Experiment gives Tl2CdSnSe4 (I-42m) a band gap of 1.39 eV (optical).
Q: What does G0W0 from PBE give for Tl2CdSnSe4 (I-42m) (on the r2SCAN+rVV10 structure)?
A: The theoretical band gap is 1.4 eV.

Experimentally, SrAl2O4 (P21) has an optical gap of 6.5 eV (onset of fundamental absorption in VUV spectra).
Q: What does rVV10 give for SrAl2O4 (P21)?
A: The theoretical band gap is 3.9 eV.

Q: What does HSE06, corrected for spin-orbit coupling give for lillianite Pb3Bi2S6 (remark: it relaxed far from the starting structure)?
A: The theoretical band gap is 0.5 eV.

As measured, KSb5S8 (Pc) has an optical gap of 1.82 eV (crystalline).
Q: What does r²SCANh give for KSb5S8 (Pc, No. 7)?
A: The theoretical band gap is 2.4 eV.

Q: What does r²SCAN+D4 give for kotoite (magnesium orthoborate)?
A: The theoretical band gap is 6.3 eV.

Task: estimate the DFT-LDA result for Zn2MoO4(TeO3) (P2_1, No. 4).
Answer: theoretical band gap 3.2 eV

As measured, ZrW2O8 (P213) has a band gap of 4.0 eV.
Task: estimate the HSE06 hybrid DFT result for ZrW2O8 (P213) (on the r2SCAN structure).
Answer: theoretical band gap 5.2 eV

As measured, GdPdBi (F-43m) has a band gap of 0.07 eV (polycrystal, thermal activation of resistivity above room temperature).
Task: estimate the BEEF-vdW result for half-Heusler GdPdBi.
Answer: theoretical band gap 0.0 eV

In the lab, NbS2Cl2 (C2/m) shows a band gap of 1.89 eV (single crystal, 298 K, indirect, optical absorption).
Task: estimate the HSE06 hybrid DFT result for NbS2Cl2 (C2/m, No. 12) (geometry optimized at the r²SCAN+rVV10 level) (remark: it relaxed far from the starting structure).
Answer: theoretical band gap 2.4 eV

In experiments on Eu2ZnGe2OS6 (P-421m), the band gap is 2.35 eV (powder, diffuse reflectance).
Q: What does r²SCANh give for Eu2ZnGe2OS6 (P-42_1m, No. 113) (using the r²SCAN-relaxed structure)?
A: The theoretical band gap is 1.1 eV.

Q: What does G0W0 from r²SCAN give for scheelite strontium tungstate (using the r²SCAN-relaxed structure)?
A: The theoretical band gap is 7.1 eV.

As measured, CdGeP2 (I-42d) has a band gap of 1.8 eV.
Q: What does r²SCAN+D4 give for chalcopyrite CdGeP2 (I-42d)?
A: The theoretical band gap is 1.3 eV.

Q: What does PBE0 give for KBOC (K3B6O10Cl) (R3m, No. 160) (using the r²SCAN-relaxed structure)?
A: The theoretical band gap is 7.7 eV.

Task: estimate the HSE06 hybrid DFT result for yttrium chloride (YCl3) (C2/m, No. 12).
Answer: theoretical band gap 6.5 eV

Measurements on Ni3V2O8 (Cmce) find a band gap of 2.35 eV (Kagome staircase, commensurate antiferromagnetic state, single crystal, 1.6 K, optical absorption).
Task: estimate the r²SCAN+rVV10 result for Ni3V2O8 (Cmce).
Answer: theoretical band gap 2.0 eV

Q: What does G0W0 from r²SCAN, plus r²SCAN's shift by spin-orbit coupling give for Rb2Zn3(SeO3)4 (P2_1/c, No. 14) (using the r²SCAN-relaxed structure)?
A: The theoretical band gap is 7.0 eV.

Measurements on NaSc(SeO3)2 (Pnma) find an optical gap of 5.5 eV (298 K, UV-vis diffuse reflectance).
Q: What does DD-r²SCANH with spin-orbit coupling give for NaSc(SeO3)2 (Pnma, No. 62) (using the r²SCAN-relaxed structure)?
A: The theoretical band gap is 6.8 eV.

When Li2In2SiS6 (Cc) is measured, the band gap is 3.61 eV (powder).
Q: What does r²SCANh give for Li2In2SiS6 (Cc, No. 9)?
A: The theoretical band gap is 3.3 eV.

Q: What does CAM-B3LYP give for γ-cesium lead iodide (Pnma, No. 62) (geometry optimized at the r²SCAN+rVV10 level)?
A: The theoretical band gap is 4.7 eV.

Task: estimate the revPBE result for potassium tetracyanozincate (K2Zn(CN)4) (Fd-3m, No. 227).
Answer: theoretical band gap 6.1 eV

As measured, RuS2 (Pa-3) has a band gap of 1.3 eV (pyrite, indirect, approximate, optical absorption).
Q: What does SCAN give for pyrite-type ruthenium disulfide?
A: The theoretical band gap is 1.0 eV.

Q: What does PBE0 give for potassium magnesium carbonate (K2Mg(CO3)2) (R-3m, No. 166)?
A: The theoretical band gap is 7.0 eV.

As measured, MnFe2O4 (Fd-3m) has a band gap of 1.5 eV (nanostructure, 6 nm, diffuse reflectance).
Q: What does r²SCAN0 give for spinel manganese ferrite (using the r2SCAN+U-optimized structure)?
A: The theoretical band gap is 2.9 eV.

Experiment gives B4C (R-3m) a band gap of 2.0 eV (icosahedral).
Q: What does HSE06 hybrid DFT give for rhombohedral boron carbide (R-3m, No. 166) (using the r²SCAN-relaxed structure)?
A: The theoretical band gap is 2.5 eV.